Calculated properties

Task: estimate the PET-OMAD-S (machine-learned potential) result for Cs2Sn2Cl3Br3 in Pmm2 (-2.4% biaxial strain in the (001) plane).
Answer: cell volume per atom 35 Å³/atom

Q: What does PBEsol+D3 give for Ga2TeSe in P-6m2 (at 1 GPa)?
A: The cell volume per atom is 26 Å³/atom.

Q: What does rVV10 give for Pb2Ga2Te5 in P-3m1, no. 164?
A: The cell volume per atom is 31 Å³/atom.

Task: estimate the MACE-MPA-0 (machine-learned potential) result for Ni3Cu3Sn2 in Pm, no. 6 (uniaxially strained by -1.5% along [001]).
Answer: cell volume per atom 13 Å³/atom

Measurements on Co (Fm-3m) find a volume of 11.17 Å³/atom (diffraction).
Q: What does CHGNet 0.3.0 (machine-learned potential) give for Co in Fmmm, no. 69 (remark: not the ground state)?
A: The cell volume per atom is 11 Å³/atom.

Task: estimate the PBEsol result for PtNi2IrGe2Si2 in Pm, no. 6.
Answer: cell volume per atom 14 Å³/atom

Task: estimate the PBEsol result for Hf2ZrNbO8 in Pmm2, no. 25 (+1.6% (001) biaxial strain).
Answer: cell volume per atom 11 Å³/atom

Task: estimate the PET-OMat-S+D3(BJ) (machine-learned potential) result for Sc3InGa2N6 in P3m1, no. 156 (-1.2% (0001) biaxial strain).
Answer: cell volume per atom 11 Å³/atom